Computed values

| Formula | Space group | Method | V/N [Å^3/atom] | experimental value |
|---|---|---|---|---|
| HfSe | P-6m2 | DFT (r2SCAN) | 19.3 | - |
| Y<sub>2</sub>In<sub>2</sub>Se<sub>5</sub> | P-3m1 | r2SCAN+rVV10 | 27.0 | - |
| CuMg<sub>2</sub>GaTe<sub>4</sub> | I-42m | r2SCAN+rVV10 | 30.1 | - |
| Pd<sub>5</sub>Te<sub>2</sub> | C2/m | r2SCAN+rVV10 | 17.3 | - |
| Ca<sub>4</sub>As<sub>2</sub>S | I-42d | r2SCAN+rVV10 | 24.2 | - |
| SrLa2Te4 | I-42d | DFT (r2SCAN) | 33.7 | - |
| NaGaO2 | R-3m | r2SCANh | 10.1 | NaGaO2 (Pna21): volume = 13.12 Å³/atom (diffraction) |
| CoOs | Pmma | DFT (r2SCAN) | 12.3 | - |
| CdZn<sub>3</sub>Se<sub>4</sub> | I-42m | DFT (r2SCAN) | 24.1 | - |
| Ge2Te3 | R-3c | HSEsol | 32.8 | - |
| HgGa<sub>4</sub>As<sub>4</sub>S | Cm | DFT (r2SCAN) | 23.3 | - |
| B2 ScCd | Pm-3m | DFT (r2SCAN) | 21.8 | - |